Simulation summary

Compound & Symmetry & System & Theory & Average volume per atom [Å^3/atom] & expt. \\
\hline
rhombohedral CoAuGa₂Al₂ & R3̄m & - & r²SCAN & 16.6 & - \\
tetragonal SnHgSe₂ & P4/mmm & under 1.5 GPa pressure & r²SCAN & 24.7 & - \\
monoclinic ordered Cd₀.₂₅Hg₀.₇₅S₀.₈₇₅Se₀.₁₂₅ & Cm & - & PBEsol & 25.8 & - \\
cubic Na₂Cd₃Te₄ & P4̄3m & under 1 GPa pressure & PET-OMat-S (machine-learned potential) & 34.3 & - \\
orthorhombic Hf₂Ni₃Si₄ & Cmce & - & PBEsol & 13.2 & - \\
rock-salt LaSe & Fm-3m & - & PBEsol & 27.3 & volume = 27.60 Å³/atom (diffraction) \\
orthorhombic ordered Ba₀.₅Sr₀.₅HfO₃ & Pmm2 & - & PBE & 14.4 & - \\
orthorhombic TiMo₂CrB₄ & Amm2 & biaxial ε∥ = -2%, (100) plane & PET-OMat-S (machine-learned potential) & 9.6 & - \\